First-principles data

formula	space group	system	theory	remark	result	measured
Sn₂HfTe₄Se₂	-	2D slab, same cell size and shape as Sn₂GeTe₄Se₂	r2SCAN	-	DOS near E_F (about ±0.2 eV) 0.272 states/eV per atom	-
beta-GeTe	-	-	r2SCAN	-	V/N 26.5 Å3/atom	volume = 27.16 Å³/atom (diffraction)
Hf₂ZrTiO₈	I-42m	uniaxial ε_[100] = +1.6%, ε_⊥ = 0	PBE	-	⟨d_NN⟩ 1.988 Å; minimum first-shell distance around Hf 2.053 Å; longest Hf–neighbour distance in the first coordination sphere 2.063 Å	-
NaCrO₂	C2/m	-	PBEsol+U	-	hole eff. mass (directional harmonic avg.) 2.237 mₑ; maximum site-projected spin moment 2.932 μB	-
SrMg2Pb	P4/mmm	-	LDA	-	DOS near E_F (about ±0.2 eV) 0.507 states/eV per atom; average electron speed at the Fermi level 6.421 10⁵ m/s	-
Ge₃Si	P-4m2	-	HSE06@PBE	-	calculated minimum direct band gap 1.108 eV	-
BaSnO2	P4mm	-	r2SCAN+rVV10	-	E_f -2.14 eV per atom	-
AlB2-type ScB₂	P6/mmm	-1.5% [1-100] uniaxial strain	PBE	-	V/N 9.9 Å3/atom	unstrained ScB2 (P6/mmm): volume = 10.08 Å³/atom (diffraction)
YCd3	Fm-3m	-	PW91	-	elastic modulus C44 34.67 GPa; Hill-averaged Poisson ratio 0.337; polycrystalline longitudinal elastic wave velocity v_l 3.400 km/s; S-wave velocity of the polycrystalline material 1.685 km/s; Debye characteristic temperature from elastic data 197.4 K	-
Ba2ZrTiO6	Fm-3m	-1.2% uniaxial strain along [001]	SevenNet-0+D3(BJ) (machine-learned potential)	-	V/N 13.9 Å3/atom	-
TiO₂	P6₂22	-	r2SCAN	doubtful: it includes the strain energy of another functional's geometry	E_f -3.19 eV per atom	TiO2 (P42/mnm): formation enthalpy = -943.9 kJ/mol (298 K, CODATA review of thermochemical data)
NaLiTaNbO6	R3	-	SevenNet-0 (machine-learned potential)	without LO-TO splitting	highest phonon wavenumber at q = 0 (without LO–TO splitting) 887 cm-1	-
LuScAl2O6	P4/mmm	-	PBEsol+U	-	V/N 9.5 Å3/atom	-
TlGaBi₂	P4/mmm	-	PBE	-	V/N 29.7 Å3/atom	-
TaTiSi₂	P2₁/m	-	MACE-MPA-0 (machine-learned potential)	-	isotropic shear modulus μ (Hill approximation) 93.98 GPa; E_Hill 238.2 GPa	-
TaN	P63mc	-	PBE	-	DOS near E_F (about ±0.2 eV) 0.214 states/eV per atom	-
NbMoN₂	Pmm2	under biaxial strain of -3.6% in the (001) plane	PBEsol	-	cell parameter a 2.731 Å; unit cell dimension b 2.782 Å; cell length c 5.119 Å; density 9.261 g/cm^3; ⟨d_NN⟩ 2.135 Å; minimum first-shell distance around N 2.128 Å	-
zinc-blende SiGe	-	sheared by +1.8% between the [110] and [001] axes	GW (G₀W₀@PBE)	-	calculated E_g 0.92 eV	Si0.5Ge0.5 (alloy, amorphous): optical gap = 1.45 eV (film, hydrogenated a-Si,Ge:H, about 50 at.% Ge, glow discharge, Tauc plot)
Zn₄SSeTe₂	P3m1	-	PBE	-	calculated E_g 0.30 eV	-
Cd₄SSeTe₂	Pm	under biaxial strain of +1.2% in the (001) plane	PET-OMAD-S (machine-learned potential)	-	strain-induced change in total energy 1.763 meV/atom; mean in-plane stress σ_∥ (positive = tensile) 0.777 GPa	-
RuIrO₄	Cmmm	under biaxial strain of -1.5% in the (100) plane	r2SCAN	-	DOS near E_F (about ±0.2 eV) 0.428 states/eV per atom; strain-induced change in total energy 11.10 meV/atom; mean in-plane stress σ_∥ (positive = tensile) -11.26 GPa	-
CsKPtF₆	F-43m	+3% [111] uniaxial strain	PBEsol	-	V/N 18.6 Å3/atom	-
TiSiC2	Ima2	-	PBEsol	-	CBM effective mass 0.84 mₑ	-
PbSnO₂	P4/nmm	-	vdW-DF-C09	-	E_f -1.29 eV per atom	-